Simulation summary

* Sn₄S₃SeTe₄ in No. 156: rev-vdW-DF2 volume per atom 26.9 A^3/atom
* MnPtSe₃S in No. 6, magnetic ordering: UUD: DFT-HSE06 total magnetic moment per atom 0.18 μ_B/atom
* TiTa7 in P4/mmm, +1% uniaxial strain along [001]: DFT-r2SCAN DOS within ~0.2 eV of EF 1.460 states/eV per atom, total energy per atom referenced to zero strain 0.791 meV/atom, σ (uniaxial, tension positive) 1.300 GPa
* RhCo₅ in No. 12: SevenNet-l3i5 (machine-learned potential) isotropic shear modulus μ (Hill approximation) 82.39 GPa, Hill-averaged Young's modulus 218.3 GPa, Poisson's ratio νH in the Hill approximation 0.325, longitudinal acoustic velocity (polycrystalline average) 5.740 km/s, vt (polycrystal) 2.925 km/s, Debye temperature from elastic wave velocities 433.3 K
* MgTiF6 in P-31c: DFT (LDA) calculated direct band gap 4.742 eV
* Al₂S₃ in No. 109: DFT-PBEsol c13 12.52 GPa, c33 53.03 GPa, c44 20.78 GPa, Poisson's ratio νH in the Hill approximation 0.245, longitudinal acoustic velocity (polycrystalline average) 5.152 km/s, vt (polycrystal) 2.993 km/s
* Ti₂Ge in No. 140: DFT (LDA) DOS within ~0.2 eV of EF 0.564 states/eV per atom
* Ca₃LaNP₂ in No. 71: DFT-PBEsol me* 0.30 m₀
* In₄SnC₂Se in No. 187: DFT-PBEsol volume per atom 18.7 A^3/atom
* RuO4 in C2/c, +1% biaxial strain in the (001) plane: DD-r2SCANH calculated E_gap 4.74 eV
* Ti₁₂CO₃N₂ in No. 35, at 7.5 gigapascals: DFT-r2SCAN unit cell dimension a 6.916 Å, b-axis length 6.924 Å, unit cell dimension c 8.976 Å, D_calc 5.118 g/cm³, ⟨dNN⟩ 2.036 Å, shortest Ti–neighbor distance in the first coordination shell 2.014 Å
* B2 IrAl, +1% [110] uniaxial strain: DFT-PBEsol (remark: doubtful) DOS within ~0.2 eV of EF 0.331 states/eV per atom, mean Fermi speed 4.022 10⁵ m/s
* RbAlSbH in No. 186: DFT-PBEsol (remark: without LO-TO splitting) highest-frequency Γ mode without LO–TO splitting 1605 cm⁻¹
* Fr₈ZrTiTe₈ in No. 38: DFT-HSE06 volume per atom 53.3 A^3/atom
* NbSe₂ in No. 194, under biaxial strain of -3% in the (0001) plane: r2SCAN+D3(BJ) volume per atom 20.7 A^3/atom [measured: unstrained NbSe2 (P-6m2): volume = 22.24 Å³/atom (diffraction)]
* HfZrSe₂Te₂ in No. 164, ε_biax = +1% in the (0001) plane, all other strains zero: vdW-DF-cx DOS within ~0.4 eV of EF 0.225 states/eV per atom